With PET-OMat-S (machine-learned potential), we obtain for WCoNi2Si5 [Imm2] a compression modulus of 161 GPa.
With mBEEF, we obtain for Rb2CuMnCl6 [P-3m1] an electronic DOS in a window of about ±0.2 eV centered on the Fermi energy of 0.760 states/eV per atom, a spin polarization ratio near the Fermi energy of -26.07 % and a largest on-site spin moment of 4.417 μ_B.
Calculations on T′-phase lanthanum cuprate ((100) plane strained biaxially by +1.6%) with MACE-MPA-0 (machine-learned potential) yield a mean atomic volume of 14.9 Å³ per atom. In the lab, unstrained La2CuO4 (Cmce) shows a volume of 13.63 Å³/atom (diffraction).
With DFT (r2SCAN), we obtain for Cu2Ni3Sn2 [C2/m] (+1.5% biaxial strain in the (001) plane) an electronic DOS in a window of about ±0.2 eV centered on the Fermi energy of 0.573 states/eV per atom, an E_strained − E_unstrained of 3.305 meV atom⁻¹ and a mean in-plane stress (negative in compression) of 2.267 GPa.